Crystal & Symmetry & expt. & Functional & Remark & Magnetic moment per atom [μB per atom] \\
\hline
tetragonal Ba$_{2}$HfO$_{4}$ & I4/mmm & - & r2SCAN0 & - & 0.0 \\
orthorhombic V$_{2}$RuGe & Ama2 & - & r2SCAN & - & 0.0 \\
cubic Tm$_{2}$Mn$_{2}$O$_{7}$ & Fd$\bar{3}$m & saturation moment per atom = 0.8636 μB (powder, 5 K, magnetization versus field) & r2SCAN & 4f moments left out & 0.5 \\
CaP & P-62m & - & r2SCAN & - & 0.0 \\
chalcopyrite AgGaS$_{2}$ & - & - & HSE06 & - & 0.0 \\
Bi2O2(SO4) & P21/c & - & HSE06 & - & 0.0 \\
cubic Na$_{3}$Ga$_{3}$Te$_{2}$O$_{12}$ & Ia$\bar{3}$d & - & r2SCAN & - & 0.0 \\
Ti3NiZn2 & P4mm & - & r2SCAN & the magnetic order is undecided & 0.0 \\
Ru₂CeSi₂ & I4/mmm & - & PBEsol & the magnetic order is undecided & 0.0 \\
Hf4FeN2 & Cmcm & - & r2SCAN & the magnetic order is undecided & 0.0 \\
orthorhombic Bi$_{2}$ZnO$_{5}$ & Pbca & - & r2SCAN & - & 0.0 \\
trigonal KAlMo$_{2}$O$_{8}$ & P$\bar{3}$m1 & - & r2SCAN & - & 0.0 \\
orthorhombic CaHfO$_{3}$ & - & - & r2SCAN+rVV10 & - & 0.0 \\
tetragonal Cu$_{2}$MgGeTe$_{4}$ & I$\bar{4}$2m & - & r2SCANh & - & 0.0 \\
Gd3GaO6 & Cmc21 & - & r2SCAN & the magnetic order is undecided & 0.0 \\
orthorhombic HgCrO$_{4}$ & Cmcm & - & r2SCAN & - & 0.0 \\
orthorhombic Li$_{2}$VOF$_{4}$ & Cmcm & - & r2SCAN+U & the magnetic order is undecided & 0.1 \\
Sr3Zn2Bi4 & C2/m & - & r2SCAN+rVV10 & - & 0.0 \\
orthorhombic ordered In$_{0.5}$Al$_{0.5}$O & Pna2$_{1}$ & - & r2SCAN+rVV10 & - & 0.0 \\
monoclinic Mg$_{3}$Se$_{4}$O$_{10}$Cl$_{2}$ & C2/m & - & r2SCAN+U & - & 0.0 \\
orthorhombic CaV$_{4}$O$_{10}$ & Pmm2 & - & r2SCAN+U & - & 0.0 \\
tetragonal Ti$_{2}$NbSi$_{2}$ & P4/mbm & - & r2SCAN & - & 0.0 \\
orthorhombic BaIn$_{2}$Sb$_{4}$ & Pmn2$_{1}$ & - & r2SCAN & - & 0.0 \\
tetragonal MgPt$_{7}$Ge$_{2}$ & I4/mmm & - & r2SCAN & - & 0.0 \\